{"formula": "FeGaPb", "sg": "F-43m", "xc": "vdW-DF-cx", "remark": "not the ground state; without LO-TO splitting", "highest zone-center phonon frequency [cm-1]": 156}
{"formula": "Ta2MoIr", "sg": "Fm-3m", "case": "on the lattice of Ta2NbIr", "xc": "hybrid DFT (HSE06)", "lowest optical phonon at the zone centre (negative if imaginary) [cm⁻¹]": 128.7}
{"formula": "tetragonal ordered Sr0.75Ca0.25Br2", "sg": "I4/mmm", "xc": "SOGGA", "volume [Å³/atom]": 31.5}
{"formula": "tetragonal ordered Sr2.5Ca0.5SnO", "sg": "I4/mmm", "xc": "DFT (LDA)", "shear modulus (Hill average) [GPa]": 43.57, "Young's modulus (Hill average) [GPa]": 103.8, "highest zone-centre vibration of the computed cell [cm⁻¹]": 351.0, "energy of mixing from Ca3SnO and Sr3SnO in the Pm-3m structure [meV/atom]": 11.28, "Poisson's ratio (Hill average)": 0.192, "longitudinal speed of sound in a polycrystal [km/s]": 4.759}
{"formula": "Mg3Sn2Se5", "sg": "R-3m", "xc": "SOGGA", "volume [Å³/atom]": 22.7}
{"formula": "monoclinic Cd2MgAsClI2", "sg": "Pm", "case": "constrained to the MgZn2AsClI2 lattice", "xc": "hybrid DFT (HSE06)", "lowest optical phonon at the zone centre (negative if imaginary) [cm⁻¹]": 21.42}
{"formula": "wurtzite ZnO", "sg": "P63mc", "case": "+0.8% biaxial strain in the (11-20) plane", "xc": "TASK", "calculated band gap [eV]": 2.00, "expt.": "unstrained ZnO (hexagonal, P63mc): band gap 3.35 eV"}
{"formula": "tetragonal ordered Sr0.5Ca0.5MoO4", "sg": "I-4", "xc": "DFT (r2SCAN)", "longitudinal speed of sound in a polycrystal [km/s]": 5.370, "transverse speed of sound in a polycrystal [km/s]": 2.907, "elastic Debye temperature [K]": 402.2}
{"formula": "tetragonal PtZrBa", "sg": "P4/nmm", "xc": "hybrid DFT (HSE06)", "volume [Å³/atom]": 29.0}
{"formula": "tetragonal ordered BaS0.5Se0.5", "sg": "P4/mmm", "case": "constrained to the Sr2SSe lattice", "xc": "DFT (PBEsol)", "calculated band gap [eV]": 1.45}
{"formula": "fluorite-type platinum dialuminide", "case": "uniaxial strain ∥ [111]: +1.2%", "xc": "DFT (PBEsol)", "volume [Å³/atom]": 17.2, "expt.": "unstrained PtAl2 (Fm-3m): volume 17.20 Å³/atom (diffraction)"}
{"formula": "Sc3CoAl3Ge2", "sg": "P-62m", "case": "+1.5% biaxial strain in the (10-10) plane, other dimensions held", "xc": "DFT (r2SCAN)", "density of states within about 0.2 eV of the Fermi level [states/eV per atom]": 0.304, "energy relative to the unstrained cell [meV/atom]": 6.250, "mean in-plane stress, positive in tension [GPa]": 3.818}
{"formula": "tetragonal PtWZr6", "sg": "I4/mmm", "case": "uniaxial strain ∥ [110]: -1.6%", "xc": "DFT (r2SCAN)", "density of states within about 0.2 eV of the Fermi level [states/eV per atom]": 1.027, "energy relative to the unstrained cell [meV/atom]": 2.416, "uniaxial stress, positive in tension [GPa]": -2.347}
{"formula": "trigonal InSiS3", "sg": "P-31m", "xc": "DFT (r2SCAN)", "remark": "doubtful: it includes the strain energy of another functional's geometry", "formation energy [eV/atom]": -0.73}
{"formula": "monoclinic ordered K2PtSe0.5S1.5", "sg": "C2", "xc": "DFT (r2SCAN)", "calculated band gap [eV]": 1.39}
{"formula": "Sr3Bi2O4Te2", "sg": "R-3m", "xc": "rVV10", "remark": "without LO-TO splitting", "highest zone-center phonon frequency [cm-1]": 386}